DFT-r2SCAN predicts that Zr3VCN3 in P4/mmm, #123 (remark: not the ground state) has a magnetic moment of 0.24 μB per atom.
DFT (LDA) gives Mn2Hf2CSi2 in I4/mmm, #139 a magnetic moment of 0.22 μB per atom.
DFT-PBEsol predicts that BiTl2FeO6 in P1 (spins parallel) has a magnetic moment of 0.50 μB per atom.
DFT-PBEsol gives Ti2AgAl3 in P63/mmc, #194 a magnetic moment of 0.14 μB per atom.
MS2 predicts that full-Heusler CrCo2Ge has a magnetic moment of 1.00 μB per atom.
BEEF-vdW gives Sc2MnZrO6 in R3 a magnetic moment of 0.50 μB per atom.
DFT-r2SCAN gives Mn2CoGa3 in P4/mmm a magnetic moment of 0.00 μB per atom.
SOGGA gives tetragonal ZnV2O4 a magnetic moment of 0.00 μB per atom.
HSE12s predicts that rutile VO2 in P42/mnm (+3.38% shear strain between [110] and [001]) has a magnetic moment of 0.33 μB per atom.
DFT (LDA) gives Mn2Ga3 in P-3m1, #164 (spin-polarized, FM) a magnetic moment of 0.58 μB per atom.
DFT (LDA) gives Sc2MnCuSn4 in Amm2, #38 a magnetic moment of 0.25 μB per atom.
DFT-r2SCAN gives Co5Ni7 in Cmmm, #65 a magnetic moment of 1.18 μB per atom.
DFT (LDA) predicts that NbRhCo4 in F-43m, #216 (AFM ↑↑↓↓) has a magnetic moment of 0.00 μB per atom.
DFT-r2SCAN predicts that UNiP2 in P4/nmm, #129 (+1% equibiaxial strain in (001)) has a magnetic moment of 0.35 μB per atom.
DFT-r2SCAN predicts that Ba3CaCo2O8 in P-3m1, #164 (remark: not the ground state) has a magnetic moment of 0.71 μB per atom.
HSEsol gives Co2NiGa in P4/mmm, #123 a magnetic moment of 1.02 μB per atom.
DFT-HSE06 gives FePS4 in C2/m, #12 a magnetic moment of 0.17 μB per atom.
DFT-r2SCAN predicts that Co4Fe3Ni in P-4m2 (at 3 GPa) has a magnetic moment of 2.01 μB per atom.
HSEsol predicts that FeNi5 in P4/mmm, #123 (+3% equibiaxial strain in (001)) has a magnetic moment of 1.16 μB per atom.
DFT (LDA) gives KAgMnCl6 in P312, #149 a magnetic moment of 0.33 μB per atom.
DFT-PBEsol gives Sc4Mn2Fe2Si3Ge in Pm, #6 (biaxially strained by +3% in the (010) plane, cell otherwise fixed) a magnetic moment of 0.45 μB per atom.
In experiments on MnNi2Sb (Fm-3m), the saturation moment per atom is 0.925 μB (low-temperature magnetization). DFT (LDA) gives L21 MnNi2Sb a magnetic moment of 0.97 μB per atom.
MN15-L gives MnGaSn in I4/mmm, #139 (ferromagnetic (110) planes stacked antiferromagnetically) a magnetic moment of 0.00 μB per atom.
DFT-PBEsol predicts that MnNi7 in Fm-3m (at 4 GPa) has a magnetic moment of 0.96 μB per atom.